Within hybrid DFT (HSE06), RbNaLi6Si2O8 (C2/m) is found to have a calculated minimum direct energy gap of 6.68 eV and a calculated electronic band gap Eg with SOC included of 6.63 eV.

La2YAgS5 (Cmc2_1) was studied in DFT (r2SCAN), where its calculated minimum direct energy gap equals 0.62 eV.

nickel tantalate (NiTa2O6) (Pbcn) was studied in hybrid DFT (HSE06), where its calculated minimum direct energy gap equals 4.96 eV and its calculated electronic band gap Eg with SOC included equals 4.65 eV.

Within hybrid DFT (HSE06), HgSc(CO3)2 (P-1) is found to have a calculated minimum direct energy gap of 3.76 eV, a calculated electronic band gap Eg with SOC included of 3.73 eV and a calculated lowest direct bandgap including spin-orbit interaction of 3.77 eV.

Within hybrid DFT (HSE06), C12H16CuN4O4 (P2_1/c) is found to have a calculated minimum direct energy gap of 3.99 eV.

Within GW (G0W0 from r2SCAN), PrCuS2 (P2_1/c) (remark: 4f levels left out) is found to have a calculated minimum direct energy gap of 1.93 eV, a quasiparticle residue at the top of the valence band of 0.72 and a renormalisation factor Z at the conduction-band minimum of 0.78.

C18H18GeSn (P-1) was studied in r2SCAN+rVV10, where its calculated minimum direct energy gap equals 4.25 eV and its calculated electronic band gap Eg with SOC included equals 4.22 eV.

rubidium pentafluoroaluminate (Rb2AlF5) (P4/mmm) was studied in hybrid DFT (HSE06), where its calculated minimum direct energy gap equals 8.37 eV and its calculated electronic band gap Eg with SOC included equals 8.33 eV.

Within DFT (r2SCAN), Zn2Sn3O8 (P6_3mc) is found to have a calculated minimum direct energy gap of 2.12 eV and a calculated electronic band gap Eg with SOC included of 2.09 eV.

Within hybrid DFT (HSE06), Sr3In2As4 (C2/c) is found to have a calculated minimum direct energy gap of 1.23 eV and a calculated electronic band gap Eg with SOC included of 1.20 eV.

Within r2SCAN+rVV10, Na4MgSi2Te6 (C2) is found to have a calculated minimum direct energy gap of 2.22 eV and a calculated electronic band gap Eg with SOC included of 2.04 eV.

PaTiO4Cl (C2/m) was studied in hybrid DFT (HSE06), where its calculated minimum direct energy gap equals 4.13 eV, its calculated electronic band gap Eg with SOC included equals 3.94 eV and its calculated lowest direct bandgap including spin-orbit interaction equals 4.08 eV.

Within hybrid DFT (HSE06), Rb2NaBr3 (C2/c) is found to have a calculated minimum direct energy gap of 5.28 eV, a calculated electronic band gap Eg with SOC included of 5.13 eV and a calculated lowest direct bandgap including spin-orbit interaction of 5.13 eV.

Within hybrid DFT (HSE06), K3NiNp2O9 (P-3m1) is found to have a calculated minimum direct energy gap of 1.36 eV.

Rb2Zn3PuF12 (R-3m) was studied in hybrid DFT (HSE06), where its calculated minimum direct energy gap equals 3.36 eV.

Li2Ag3OsO6 (C2/m) was studied in hybrid DFT (HSE06), where its calculated minimum direct energy gap equals 1.09 eV.

Within hybrid DFT (HSE06), CsPb3Cl7 (C2/m) is found to have a calculated minimum direct energy gap of 4.19 eV, a calculated electronic band gap Eg with SOC included of 3.49 eV and a calculated lowest direct bandgap including spin-orbit interaction of 3.60 eV.

Within DFT (r2SCAN), Cs3(SeO4)2 (C2) is found to have a calculated minimum direct energy gap of 1.16 eV.

Within hybrid DFT (HSE06), strontium aluminate (SrAl2O4) (Ama2) is found to have a calculated minimum direct energy gap of 5.56 eV and a calculated electronic band gap Eg with SOC included of 5.56 eV. Measurements on SrAl2O4 (P21) find an optical gap of 6.5 eV (onset of fundamental absorption in VUV spectra) and a band gap of 6.5 eV.

Within hybrid DFT (HSE06), K2Tb2ZrS6 (C2/m) (remark: 4f levels left out) is found to have a calculated minimum direct energy gap of 3.10 eV.

Within GW (G0W0 from r2SCAN), barium vanadium sulfide (BaVS3) (Cmc2_1) is found to have a calculated minimum direct energy gap of 1.03 eV, a calculated electronic band gap Eg with SOC included of 1.03 eV, a quasiparticle residue at the top of the valence band of 0.66 and a renormalisation factor Z at the conduction-band minimum of 0.67.

Within hybrid DFT (HSE06), Ba3LuRuIrO9 (P6_3mc) is found to have a calculated minimum direct energy gap of 1.37 eV.

Within hybrid DFT (HSE06), LaBSe3 (P2_1/c) is found to have a calculated minimum direct energy gap of 2.15 eV and a calculated electronic band gap Eg with SOC included of 1.81 eV.

Within hybrid DFT (HSE06), PbHo2S4 (Pnma) (remark: 4f levels left out) is found to have a calculated minimum direct energy gap of 3.18 eV.

Within hybrid DFT (HSE06), Ba8Bi4O17 (I4mm) is found to have a calculated minimum direct energy gap of 2.29 eV, a calculated electronic band gap Eg with SOC included of 1.61 eV and a calculated lowest direct bandgap including spin-orbit interaction of 2.27 eV.

Within hybrid DFT (HSE06), C6H18Mn2O16 (P-1) is found to have a calculated minimum direct energy gap of 5.00 eV.

C9H11AlN2 (C2/m) was studied in hybrid DFT (HSE06), where its calculated minimum direct energy gap equals 3.95 eV and its calculated electronic band gap Eg with SOC included equals 3.84 eV.

Within hybrid DFT (HSE06), PdSe2S4Br2 (P-1) is found to have a calculated minimum direct energy gap of 2.11 eV and a calculated electronic band gap Eg with SOC included of 2.11 eV.

Ni(IO3)2·4H2O (P2_1/c) was studied in hybrid DFT (HSE06), where its calculated minimum direct energy gap equals 5.01 eV and its calculated electronic band gap Eg with SOC included equals 4.86 eV.

Within hybrid DFT (HSE06), HfZrRh2Sb2 (R3m) is found to have a calculated minimum direct energy gap of 2.09 eV, a calculated electronic band gap Eg with SOC included of 1.46 eV and a calculated lowest direct bandgap including spin-orbit interaction of 2.07 eV.

Within r2SCAN+rVV10, C7H8O2 (P2_1/c) is found to have a calculated minimum direct energy gap of 4.89 eV.

NaLaRhH5 (P4/nmm) was studied in hybrid DFT (HSE06), where its calculated minimum direct energy gap equals 0.84 eV and its calculated electronic band gap Eg with SOC included equals 0.70 eV.